Computed values

Formula & Space group & System & Method & Remark & Result & measured \\
\hline
NiPtSi2 & Pmn21 & biaxially strained by -3% in the (001) plane & GGA-PBE & - & maximum distance from Pt to its first-shell neighbors 2.870 Å; ε⊥ (normal to the (001) plane) 3.191 % & - \\
Bi2O4RbTl & C2 & under uniaxial strain of -1% in the [100] direction & GGA-PBE & - & mean atomic volume 24 Å³ per atom & - \\
L1₀-ordered AgAu & - & - & GGA-PBE & without LO-TO splitting & highest Γ-point phonon frequency 146 cm^-1 & - \\
Ga4O10SiSn & Amm2 & - & GGA-PBEsol & - & hole effective mass (harmonic mean over directions) 2.538 m_e; shear modulus (VRH average) 71.85 GPa; Hill Young's modulus EH 191.2 GPa & - \\
Fe2MnNi5Pd4 & Pmm2 & biaxially strained by +1% in the (001) plane & GGA-PBEsol & - & a-axis lattice constant 3.670 Å; b lattice parameter 3.708 Å; c-axis lattice parameter 10.93 Å; ρ_calc 9.895 g cm⁻³; mean nearest-neighbour (NN) spacing 2.558 Å; min. Ni–1NN distance 2.521 Å & - \\
silver indium disulfide & R-3m & - & GGA-PBEsol & - & formation energy from the elements -0.4 eV atom⁻¹ & - \\
Cl3Mn2N3Sc2 & P-6m2 & - & HSE06 hybrid DFT & - & maximum local spin moment 3.902 μB & - \\
GeScSbSe4 & I-4m2 & - & GGA-PBEsol & - & a-axis lattice constant 5.552 Å; c-axis lattice parameter 11.02 Å; ρ_calc 5.429 g cm⁻³; mean nearest-neighbour (NN) spacing 2.711 Å & - \\
MoCrO6 & Pm & - & PBE+D3(BJ) & - & ρ_calc 3.421 g cm⁻³; mean nearest-neighbour (NN) spacing 1.671 Å; b lattice parameter 6.168 Å; c-axis lattice parameter 4.937 Å; conventional unit cell angle β 113.6 deg; mean distance d_avg of the 4 nearest atoms from the Mo site 1.797 Å & - \\
CaF6Sr2 & Immm & external pressure of 10 GPa & GGA-PBEsol & without LO-TO splitting & highest Γ-point phonon frequency 398 cm^-1 & - \\
BaPbFeBiO6 & F-43m & spins alternating (111) planes & GGA-PBEsol & doubtful: the cells may differ in a second way, such as a distortion that only some of them made, so their differences needn't come from the stated change & mean atomic volume 14 Å³ per atom & - \\
HfTiSi2O8 & Pmmm & - & r2SCANh & - & calculated Eg (direct) 2.858 eV & - \\
τ-boride B6Co21Ti2 & - & - & GGA-PBE & - & maximum local spin moment 1.590 μB & - \\
GeSSeSn & Pm & biaxially strained by -1% in the (001) plane & GGA-PBEsol & - & calculated Eg (direct) 0.616 eV & - \\
W2S3Te & Pmc21 & -1.2% uniaxial strain along [100] & PBE+D3(BJ) & - & a-axis lattice constant 3.200 Å; b lattice parameter 5.580 Å; c-axis lattice parameter 12.83 Å; ρ_calc 8.576 g cm⁻³; mean nearest-neighbour (NN) spacing 2.457 Å; min. S–1NN distance 2.404 Å & - \\
Ca2F6Mg2O & Pmmn & biaxially strained by +2% in the (001) plane & HSE06@PBE & - & calculated energy gap 6.3 eV & - \\
Co2CuNi & Pmm2 & biaxially strained by -3.6% in the (001) plane & EAM (force field) & - & mean atomic volume 11 Å³ per atom & - \\
InB3N4 & Pmm2 & - & DFT-LDA & doubtful: it relaxed to a cell whose proportions differ from the given one's by over 8% & calculated energy gap 0.6 eV & - \\
Ag2FBr & Amm2 & at 8 GPa & GGA-PBEsol & doubtful & b lattice parameter 3.636 Å & - \\
Tl2AgInCl6 & P-3m1 & - & MACE-MPA-0 (machine-learned potential) & - & min. optical phonon freq. at Γ (imag. as negative) -47.09 cm^-1 & - \\
L21 Au2InYb & - & biaxially strained by +1.5% in the (111) plane & TPSS & - & electronic DOS in a window of about ±0.2 eV centered on the Fermi energy 0.374 states/eV per atom; mean magnitude of the group velocity on the Fermi surface 9.848 10⁵ m/s & - \\
CaFe2HfO6 & R32 & at 1.5 GPa & GGA-PBE & - & electronic DOS in a window of about ±0.2 eV centered on the Fermi energy 0.456 states/eV per atom; degree of spin polarisation around EF -75.77 %; maximum local spin moment 2.573 μB & - \\
CaInP2Rb & P-4m2 & - & HSE06@PBE & - & calculated Eg (direct) 1.651 eV & - \\
InNa3 & Fm-3m & - & PET-OMat-S (machine-learned potential) & - & formation energy from the elements -0.1 eV atom⁻¹ & - \\
KLaZr2O6 & P4/mmm & at 2.5 GPa & GGA-PBEsol & doubtful & hole effective mass (harmonic mean over directions) 1.610 m_e & - \\
Tl3PBr6 & Fm-3m & at 1 GPa & PBE0@PBE & - & calculated energy gap 1.4 eV & - \\
AlLiO6Ti2 & Pmm2 & external pressure of 6 GPa & r2SCAN meta-GGA & doubtful & electron effective mass 4.09 m_e & - \\
MoS2Se2W & Pm & biaxially strained by +1.5% in the (001) plane & DFT-LDA & - & calculated energy gap 0.7 eV & MoS2Se2W (alloy, P63/mmc): optical gap 1.74 eV (nanostructure, UV-Vis absorbance) \\
AlSn & P-6m2 & under uniaxial strain of -4.5% in the [0001] direction & PET-OMAD-S (machine-learned potential) & - & min. optical phonon freq. at Γ (imag. as negative) 99.52 cm^-1 & - \\
MoReSe4 & P-6m2 & external pressure of 4.5 GPa & r2SCAN+D3(BJ) & - & a-axis lattice constant 3.255 Å; c-axis lattice parameter 12.32 Å; ρ_calc 8.786 g cm⁻³; mean nearest-neighbour (NN) spacing 2.505 Å; min. Mo–1NN distance 2.511 Å; maximum distance from Mo to its first-shell neighbors 2.511 Å & - \\
O6SiSnZn2 & R3 & - & MACE-MPA-0 (machine-learned potential) & without LO-TO splitting & highest Γ-point phonon frequency 735 cm^-1 & - \\
potassium tetraoxotechnetate(VII) & I41/a & external pressure of 3 GPa & GGA-PBEsol & - & hole effective mass (harmonic mean over directions) 3.736 m_e & - \\